Simulation summary

Compound	Symmetry	System	Method	Remark	Volume per atom [Å³/atom]	lab value
cubic AlCu₂Ru	Fm-3m	-	r²SCAN	-	12.7	-
Co2NiSi6	P-3m1	-2.4% uniaxial strain along [0001]	PBE	-	12.9	-
cubic CuHf₂	Fd-3m	-	SevenNet-l3i5 (machine-learned potential)	-	21.6	CuHf2 (I4/mmm): volume = 18.64 Å³/atom (diffraction)
PtCuAl4	Cmmm	at 6 GPa	PET-MAD-S 1.6 (machine-learned potential)	-	15.9	-
tetragonal FeLi₂Te₂	P-4m2	-	PBE	not the ground state	25.9	-
rhombohedral CoAgO₂	R-3m	-	LAK	-	10.9	-
trigonal InBNSb	P3m1	-	PBEsol	-	17.1	-
hexagonal Ta₂CN	P-6m2	+2.4% uniaxial deformation along [0001]	BLYP	-	11.8	-
cubic HgKI₃	Pm-3m	-	PET-OMAD-S (machine-learned potential)	-	40.9	HgKI3 (Pna21): volume = 46.80 Å³/atom (diffraction)
monoclinic Ni₂Co₃Si₁₀	C2/m	+2% uniaxial deformation along [001]	PBE	-	13.2	-
Ge2BiSbTe5	P1	-	MACE-MPA-0 (machine-learned potential)	-	33.2	-
hawleyite (CdS)	-	+3% uniaxial deformation along [001]	r²SCAN	-	25.6	unstrained CdS (F-43m): volume = 24.81 Å³/atom (diffraction)
InCu3O2	P2	+1.2% uniaxial strain along [100]	PET-MAD-S 1.6 (machine-learned potential)	-	15.2	-
Ca2ScVO6	I4/m	-2% biaxial strain in the (001) plane	PBE	-	11.4	-
monoclinic MgPbSSe	Pm	at a pressure of 2 GPa	rev-vdW-DF2	-	23.7	-
orthorhombic NiPtFe₂	Cmmm	-	EAM (force field)	-	11.8	-